Simulation summary

At the MACE-MPA-0 (machine-learned potential) level, Zn2La [P6/mmm, No. 191] shows an enthalpy of formation of -0.36 eV per atom. In the lab, Zn2La (Imma) shows a formation enthalpy of -101.1 kJ/mol (powder, 298 K, solution calorimetry in liquid tin).
At the revPBE level, Si6GeCSn4 [Pm, No. 6] (1 + 1 superlattice) shows an enthalpy of formation of 0.29 eV per atom.
According to DFT (PBE), PdPtSi2 [Pmc2_1, No. 26] has an enthalpy of formation of -0.59 eV per atom.
According to DFT-LDA, Nb2AsP [Imm2, No. 44] (remark: doubtful: it includes the strain energy of another functional's geometry) has an enthalpy of formation of -0.92 eV per atom.
At the PET-MAD-S 1.6 (machine-learned potential) level, Ga2Al2SbAs3 [P3m1, No. 156] (4 + 4 superlattice) shows an enthalpy of formation of -0.42 eV per atom.
According to DFT (PBE), Ru2NbTi [P4/mmm, No. 123] has an enthalpy of formation of -0.48 eV per atom.
According to PBE+D3, Ga4In2AsPSb4 [P3m1, No. 156] (1 + 1 superlattice) has an enthalpy of formation of -0.20 eV per atom.
According to r2SCAN meta-GGA, AlLuYLaO6 [R3, No. 146] (2 + 2 superlattice) has an enthalpy of formation of -3.57 eV per atom.
According to DFT (PBE), Fe2CoRhN [P4/mmm] (2 + 2 superlattice) has an enthalpy of formation of 0.02 eV per atom.
According to WC, Cu2AgIn [P4/mmm] has an enthalpy of formation of 0.05 eV per atom.
According to DFT (PBE), GaAlNAs [Pmm2, No. 25] has an enthalpy of formation of -0.35 eV per atom.
According to r2SCAN meta-GGA, TiVSiGe [Pmmm] (2 + 2 superlattice) has an enthalpy of formation of -0.35 eV per atom.